First-principles data

formula; space group; case; method; remark; result; observed
AgGa; Pm-3m; no spin; r²SCAN+rVV10; -; volume 17.0 Å³ per atom; AgGa (Pm-3m): volume 15.94 Å³/atom (diffraction)
Sr4Ni2O7; C2/m, no. 12; -; r2SCAN meta-GGA; -; volume 13.7 Å³ per atom; -
Li4SeO5; I4/m, no. 87; -; r2SCAN meta-GGA; -; "shear modulus 64 GPa; Young's modulus 151 GPa"; -
Hf9Ta10O16H13; I-4m2, no. 119; (1 0 3) surface plane; r²SCAN+rVV10; -; surface energy 2.23 J/m²; -
PtSiSb2; P21/c; -; r2SCAN meta-GGA; -; volume 23.2 Å³ per atom; -
gallium monoselenide; Pa-3, no. 205; (3 0 2) surface plane; r²SCAN+rVV10; -; surface energy 0.34 J/m²; -
Mn7SiO16; Cmmm; (310) surface; r²SCAN+U; may be polar; surface energy 1.49 J/m²; -
MnMoBO4; Pnma, no. 62; -; r²SCAN+U; -; net magnetic moment 0.29 μB per atom; -
Ta4MnC3; P63/mmc, no. 194; (10-10) surface plane; r2SCAN meta-GGA; -; work function 3.83 eV; -
Y2ZrGeTe6; C2/m; -; r²SCAN+rVV10; -; formation energy -1.11 eV per atom; -
BaSb2O6; P-31m; -; HSE06 hybrid DFT; -; calculated least direct gap 4.99 eV; -
ZrNb2Fe4Co; R3m, no. 160; compare: mixture; DFT-LDA; -; "volume in LDA 12.74 Å³ per atom; formation energy in LDA -0.167 eV per atom; largest moment on an atom in LDA 0.81 μB"; -